- monoclinic Sn3Cu5Ca4 in Cm: r2SCAN mean Ca Bader volume 14.3 Å³, mean Cu Bader volume 21.3 Å³, mean Sn Bader volume 30.8 Å³
- monoclinic Sn2AuCa2 in C2/m: r2SCAN shear modulus μ 31.5 GPa, elastic modulus 79.3 GPa, Poisson ratio 0.26, mass density 6.45 g/cm³, bulk modulus −V(∂P/∂V) 54.4 GPa, universal anisotropy 0.17
- hexagonal Al6Zr2Sc in P6/mmm: r2SCAN shortest Al–Al bond length 2.55 Å, nearest-neighbour bond length d(Sc–Al) 3.01 Å, nearest-neighbour bond length d(Zr–Al) 3.01 Å
- trigonal U2CrBa3S9 in P-3m1: r²SCAN+rVV10 magnetization 0.18 T, spin polarisation at the Fermi level 100 %
- Ba6GeP2 in C2/m: r²SCAN+rVV10 shear modulus μ 8.5 GPa, elastic modulus 22.4 GPa, Poisson ratio 0.32, mass density 3.78 g/cm³, bulk modulus −V(∂P/∂V) 20.4 GPa, universal anisotropy 0.54
- cubic Ca2N (dicalcium nitride) in Fd-3m: r2SCAN Ca 3d partial density of states at the Fermi level per eV per Ca atom 0.053, N 2p partial density of states at the Fermi level per eV per N atom 0.012
- monoclinic ZnSr2SbAs in P2_1/m: r²SCAN+rVV10 electron band mass 0.62 m_e
- triclinic C11H20N2O4 in P-1: r²SCAN+rVV10 elastic stiffness constant C11 21.5 GPa, elastic stiffness constant C12 10.6 GPa, elastic stiffness constant C13 10.6 GPa, elastic stiffness constant C22 28.8 GPa, elastic stiffness constant C23 8.3 GPa, elastic stiffness constant C33 25.4 GPa
- rhombohedral CoFe2P3O12 in R-3c: r²SCAN+U electric field gradient Vzz at P 1.96 ×10²¹ V/m², (Vxx − Vyy)/Vzz at the P site 0.41
- tetragonal CrZnAsO6 in P4_2nm: r²SCAN with spin–orbit coupling mL(Cr) with spins along the c direction -0.017 μ_B, Cr orbital moment for magnetization along the a axis -0.018 μ_B
- Ni3N in P6322: r2SCAN elastic stiffness constant C11 318 GPa, elastic stiffness constant C12 173 GPa, elastic stiffness constant C13 176 GPa, elastic stiffness constant C33 312 GPa, elastic stiffness constant C44 93.6 GPa
- cubic Au5Ca in F-43m: r2SCAN real part ε1 of the complex permittivity for 633 nm light -7.8, imaginary part of the relative permittivity at 633 nm 16
- cubic InMgLaCa in F-43m: r2SCAN nearest-neighbour bond length d(Ca–In) 3.39 Å, nearest-neighbour bond length d(Ca–Mg) 3.39 Å, nearest-neighbour bond length d(La–Mg) 3.39 Å
- rhombohedral ThHTeI in R3m: r²SCAN+rVV10 magnitude of the I quadrupole coupling constant 97.3 MHz, highest nuclear quadrupole resonance frequency of iodine 29.2 MHz
- Co2Pt3 in I4/mmm: r2SCAN mean Co Bader volume 9.8 Å³, mean Pt Bader volume 16.4 Å³
- tetragonal RhBaSbF in P4/nmm: r2SCAN formation energy -2.08 eV per atom
- orthorhombic Co3Cr in Pmmn: r2SCAN product of resistivity and electron mean free path along the least favourable axis 12.4 ×10⁻¹⁶ Ω m², current spin polarization 19 %
- HfCu2Zn2 in Pmmn: r2SCAN electric field gradient Vzz at Hf -22.6 ×10²¹ V/m², (Vxx − Vyy)/Vzz at the Hf site 0.18, magnitude of the Hf quadrupole coupling constant 1838 MHz, highest nuclear quadrupole resonance frequency of hafnium 393 MHz
- orthorhombic KCuPO4 (potassium copper phosphate) in Cmce: r²SCAN+U volume per atom 14.6 Å³ per atom; vs expt.: KCuPO4 (P21): volume 14.19 Å³/atom (diffraction)
- tetragonal MoLa2O5 in P4/m: r²SCAN+U volume per atom 15.3 Å³ per atom
- rhombohedral UAc3K3S8 in R-3m: r²SCAN+rVV10 3p orbital population per K atom (occupied states) 6.0, occupied K 3p band center relative to the valence band maximum -13.81 eV, 6d orbital population per Ac atom (occupied states) 1.7, 5f orbital population per Ac atom (occupied states) 0.4, occupied Ac 5f band center relative to the valence band maximum -2.94 eV, 6d orbital population per U atom (occupied states) 2.3
- Ba3Fe2WO9 in P-3m1: r²SCAN+U abs(m_spin) on Fe (SOC) 3.86 μ_B
- orthorhombic CaLiRb2Cl5 in Cmc2_1: r²SCAN+rVV10 mean Rb Bader volume 27.2 Å³, mean Li Bader volume 3.8 Å³, mean Ca Bader volume 13.2 Å³, mean Cl Bader volume 35.9 Å³
- monoclinic KCsSiSe2S in C2/m: r²SCAN+rVV10 occupied Se 4p band center relative to the valence band maximum -1.15 eV, 3p orbital population per S atom (occupied states) 4.7, occupied S 3p band center relative to the valence band maximum -2.88 eV